Simulation summary

We ran r2SCAN on scheelite-type MoCaO4 in I41/a, tetragonal (-1.5% biaxial strain in the (001) plane) and found that its theoretical minimum direct band gap is 3.809 eV. As measured, unstrained MoCaO4 (tetragonal scheelite, I41/a) has a band gap of 3.79 eV (powder, UV-vis diffuse reflectance). We ran HSE06@PBE on ordered Cd0.25Zn0.75Se0.25Te0.75 in P3m1, trigonal (at 4.5 GPa) and found that its theoretical band-gap energy is 1.09 eV. When zinc blende InP (-2.25% uniaxial strain along [110]) is calculated with rVV10, the frequency of the lowest Γ-point optical mode (negative values denote imaginary frequencies) is 287.7 1/cm. We ran PBE on B12PbSn in P4/mmm, tetragonal (at 6 GPa) and found that its a-axis length is 4.158 Å, its lattice parameter c is 8.317 Å, its density ρ is 5.261 g/cm^3 and its average nearest-neighbour interatomic distance is 1.877 Å. We ran HSE06@PBE on zirconium hafnium nitride (ZrHf2N4) in Pm, monoclinic and found that its theoretical band-gap energy is 3.37 eV. We ran WC on lanthanum chromium oxide (La2CrO6) in I-42m, tetragonal (-1% biaxial strain in the (001) plane) and found that its E_strain is 1.203 meV per atom and its average in-plane stress (tensile positive) is -1.214 GPa. We ran PBE on Sc4In2AlN7 in R3m (-1.5% uniaxial strain along [0001]) and found that its E_strain is 3.023 meV per atom and its uniaxial tensile stress (negative in compression) is -5.396 GPa. When manganese iron germanide (MnFe2Ge) in R-3m, rhombohedral is calculated with PBE (remark: doubtful), the mean atomic volume is 11.6 Å^3/atom.